First-principles data

r²SCAN+U predicts that CoTiO3 (cobalt titanium trioxide) (No. 148) has a maximum atomic magnetic moment μ_max of 2.59 Bohr magnetons, a μ_0M_s of 0.00 T and a magnetic energy difference ΔE = E_other − EFM (lowest-energy other order) of -3 meV per magnetic atom. Experimentally, it has an ordered moment of 3.08 μB (for Co, at 1.5 K, by neutron diffraction, on a powder).

r²SCAN+U predicts that Ni1 O4 Te1 (No. 113) has a maximum atomic magnetic moment μ_max of 1.70 Bohr magnetons, a μ_0M_s of 0.00 T and a magnetic energy difference ΔE = E_other − EFM (lowest-energy other order) of -17.1 meV per magnetic atom.

DFT (r2SCAN) gives LaRuH6 (lanthanum ruthenium hydride) (No. 13) a maximum atomic magnetic moment μ_max of 0.18 Bohr magnetons, a μ_0M_s of 0.00 T and an abs(P(EF)) of 0.00 %.

r²SCAN+U+rVV10 predicts that La2NiHfO6 (P21/c) has a maximum atomic magnetic moment μ_max of 1.66 Bohr magnetons, a μ_0M_s of 0.00 T and a magnetic energy difference ΔE = E_other − EFM (lowest-energy other order) of -63.2 meV per magnetic atom.

DFT (r2SCAN) gives SrScO (strontium scandium oxide) (No. 63) a maximum atomic magnetic moment μ_max of 0.07 Bohr magnetons, a μ_0M_s of 0.00 T and an abs(P(EF)) of 0.00 %.

DFT (r2SCAN) gives τ-Co20Al3B6 a maximum atomic magnetic moment μ_max of 1.51 Bohr magnetons, a μ_0M_s of 0.96 T, an abs(P(EF)) of 41 % and a magnetic energy difference ΔE = E_other − EFM (lowest-energy other order) of 56 meV per magnetic atom. When it is measured, the ordered moment is 0.6 μB (for Co, thermomagnetic measurement) and the saturation moment per atom is 0.462 μB (tau (Cr23C6 type), per Co atom, extrapolated to 0 K and infinite field).

DFT (r2SCAN) gives Y3Co13Al2 (Cmmm) a maximum atomic magnetic moment μ_max of 1.88 Bohr magnetons, a μ_0M_s of 0.34 T, an abs(P(EF)) of 24 % and a magnetic energy difference ΔE = E_other − EFM (lowest-energy other order) of -13 meV per magnetic atom.

DFT (r2SCAN) gives intermetallic Fe5Co3 (No. 127) a maximum atomic magnetic moment μ_max of 3.04 Bohr magnetons, a μ_0M_s of 2.45 T, an abs(P(EF)) of 3 % and a magnetic energy difference ΔE = E_other − EFM (lowest-energy other order) of 107 meV per magnetic atom.